DFT results

Calculations on a neutral Cu interstitial defect (Cu$_{\mathrm{i}}$) in MgHgZnTe$_3$ in P3m1 (periodic cell with 24 atoms) with PBE yield a calculated widest gap near the Fermi level of 0.215 eV and a calculated gap between filled and empty levels of 0.000 eV. Calculations on Mg$_2$Zn$_3$CdO$_6$ in Cm with PBE yield a formation energy of -1.70 eV per atom. Calculations on GaBSb$_2$(11$\bar{2}$0) surface in R3m (4.0 Å thick) with PBEsol yield an electron affinity of 4.15 eV. With PET-OMat-S (machine-learned potential), we obtain for a two-dimensional structure of GeBi$_2$Te$_4$ in R3m (number of layers: 1) (remark: doubtful: it includes the strain energy of another functional's geometry) a formation energy of -0.15 eV per atom. With LDA, we obtain for a two-dimensional structure of SnGeH (outermost H replaced by F) (remark: doubtful: the gap is so narrow that the bands may be crossed or inverted) a calculated smallest direct gap of 0.120 eV. With PBE, we obtain for a two-dimensional structure of InGa$_2$Al$_3$Te$_6$ (remark: doubtful) an ionization potential of 5.11 eV. Calculations on a two-dimensional structure of ordered Hf$_{0.75}$Zr$_{0.25}$S$_{0.5}$SeTe$_{0.5}$ with HSEsol (remark: doubtful: it includes the strain energy of another functional's geometry) yield an energy of mixing from Hf2SSe2Te and Zr2SSe2Te as such sheets of -0.036 meV/atom. Calculations on ordered Hf$_2$Si$_2$PI$_{0.5}$Cl$_{0.5}$ in I4mm with PET-OMat-S (machine-learned potential) yield a bulk modulus of 102 GPa. With rev-vdW-DF2, we obtain for a two-dimensional structure of hexagonal GaTe in P6$_3$/mmc (2 layers thick) an electron affinity of 4.31 eV. Calculations on AuCu(11$\bar{2}$0) surface in P$\bar{6}$m2 (4.3 Å thick) with r²SCAN (remark: doubtful) yield a density of states within about 0.2 eV of the Fermi level of 0.226 states/eV per atom. Calculations on ilmenite-type LiAsO$_3$(11$\bar{2}$0) surface (4.8 Å thick) with LDA yield a mean distance to the nearest neighbour of 1.759 Å, a distance between the film's outermost nuclei of 4.998 Å and a shortest distance between two atoms of 1.655 Å. With PBEsol, we obtain for Zn substituting for Al (ZnAl) (site 3 of 3) in InAl$_5$Sb$_6$ in P2 (1 in every 10 substituted) a substitution energy of 0.52 eV. Calculations on PtNiSi$_2$ in Pmn2$_1$ with PW91 yield a density of states within about 0.2 eV of the Fermi level of 0.272 states/eV per atom. As measured, AgBiSe2 (P-3m1) has a band gap of 0.6 eV (at an unstated temperature). Calculations on rhombohedral AgBiSe$_2$ in R$\bar{3}$m with revPBE yield a calculated band gap of 0.18 eV. Calculations on Al$_3$Ni$_2$(10$\bar{1}$1) surface in R$\bar{3}$m (9.5 Å thick) with PBE (remark: doubtful: it includes the strain energy of another functional's geometry) yield a surface energy of 1.45 J/m². Calculations on a neutral Cu vacancy defect (VCu) (site 2 of 2) in ScCu$_2$AlO$_4$ in P2/m (32-atom simulation cell, with respect to the elemental phases) with LDA yield a formation energy of 1.16 eV.